With DFT (PBEsol), we obtain for Hf1 Se2 Te2 Zr1 (space group Pm) (remark: doubtful: the k-mesh, or the interpolation on it, may be too coarse) a density of states within about 0.2 eV of the Fermi energy of 0.224 states/eV per atom. With DFT-LDA, we obtain for a (001) slab of Al2 Ga2 Ge1 O8 (space group C2/m) (7.6 Å thick film) an electron affinity χ of 5.83 eV. With DFT (PBEsol), we obtain for a neutral vacant silicon site (site 2 of 2) in C4 Si3 Ti1 (space group Pmm2) (32-atom supercell) an average outward displacement of the defect's nearest neighbors of -0.108 angstrom and a largest atomic shift in the host crystal of 0.670 angstrom. With MACE-MPA-0 (machine-learned potential), we obtain for the Rh-Ag-Cu compound Rh₂AgCu (space group P1) a volume of 14.6 Å^3/atom. With LAK, we obtain for a (11-20) slab of gallium aluminum antimonide GaAl₂Sb₃ (space group P3m1) (8.8 Å thick film) (remark: doubtful: it includes the strain energy of another functional's geometry) a surface formation energy of 0.62 J/m². Calculations on the (10-10) surface of ZrTi2N3 (space group P-3m1) (10.6 Å film) with DFT (PBEsol) yield a surface formation energy of 2.89 J/m². With MACE-MPA-0 (machine-learned potential), we obtain for La1 Na1 O12 Pb2 Ti4 (space group P-42m) a volume of 12.2 Å^3/atom. With DFT (PBEsol), we obtain for ordered GaP₀.₄As₀.₆ (space group Imm2) a lowest optical phonon frequency at Γ (imaginary shown as negative) of 64.77 cm⁻¹. With DFT (PBEsol), we obtain for a neutral vacant manganese site in Au-Mn compound AuMn (space group Pm-3m) (32-atom supercell) an average outward displacement of the defect's nearest neighbors of -0.108 angstrom and a largest atomic shift in the host crystal of 0.108 angstrom. Calculations on a (010) slab of Ca-Zr-Ga-Pb compound CaZrGa₂Pb₂ (space group Amm2) (6.5 Å thick film) with DFT (PBE) yield a density of states within about 0.2 eV of the Fermi energy of 0.580 states/eV per atom. With PET-OMat-S (machine-learned potential), we obtain for a neutral vacant phosphorus site (next to 3 Mn and 6 Ni) in manganese nickel phosphide MnNiP (space group P-62m) (27-atom supercell, elemental reference states) a ΔEf of 2.03 eV. Calculations on a (010) slab of Mg-Y-Ru compound MgYRu (space group Cmcm) (13.6 Å thick film) with PET-OMAD-S (machine-learned potential) yield a surface formation energy of 1.24 J/m². With HSEsol, we obtain for a (11-20) slab of indium aluminum antimonide InAl₂Sb₃ (space group P3m1) (6.6 Å thick film) an electron affinity χ of 4.76 eV. With DFT (PBEsol), we obtain for a tin atom occupying an aluminum lattice site (next to 4 Pt) in Pt-Cu-Al compound Pt₃CuAl₈ (space group Cmmm) (1/16 substitution) a density of states within about 0.4 eV of the Fermi energy of 0.366 states/eV per atom. With SevenNet-l3i5 (machine-learned potential), we obtain for quartz (SiO₂) (space group P3₁21) a volume of 13.4 Å^3/atom. Experimentally, it has a volume of 12.58 Å³/atom (298 K, diffraction). With WC, we obtain for neutral tungsten on the tantalum site in tantalum tungsten carbide TaWC (space group P3m1) (27-atom supercell, elemental reference states) (remark: doubtful: it includes the strain energy of another functional's geometry) a ΔEf of 1.05 eV.